First-principles data

formula & space group & system & functional & remark & result & experimental value \\
\hline
SrLi2SiTe4 & I-42m & +2.4% biaxial strain in the (001) plane & MACE-MPA-0 (machine-learned potential) & - & strain energy E_s 4.536 meV per atom; half-trace of the in-plane stress tensor (compression negative) 0.989 GPa & - \\
orthorhombic Al₂BP₃ & #44 & (001)-plane biaxial strain: +0.75% & HSE06 & - & calculated direct band gap 1.923 eV & - \\
YFe2Ga2C & P4/mmm & +1.5% biaxial strain in the (001) plane & r²SCAN & - & density of states within about 0.2 eV of the Fermi energy 0.537 states/eV per atom; strain energy E_s 7.591 meV per atom; half-trace of the in-plane stress tensor (compression negative) 5.803 GPa & - \\
tetragonal HfTa₃Ga₄Sb₄ & #107 & - & r2SCAN+rVV10 & - & density of states within about 0.4 eV of the Fermi energy 0.476 states/eV per atom & - \\
tetradymite-type Bi₂Se₂Te & - & - & DD-r2SCANH & - & calculated band gap E_g 1.21 eV & Bi2Se2Te (alloy, R-3m): band gap 0.25 eV (ARPES at 10-80 K) \\
BaSr2NiO4 & C2/c & - & revM11 & - & net magnetic moment μ 0.25 Bohr magnetons per atom & - \\
YCr2GeSi & I4mm & - & HSE06 & not the ground state; doubtful & enthalpy of formation -0.43 eV atom⁻¹ & - \\
cubic Cs₂KMoCl₆ & #225 & - & OFR2 & - & largest on-site spin moment 2.420 μB & - \\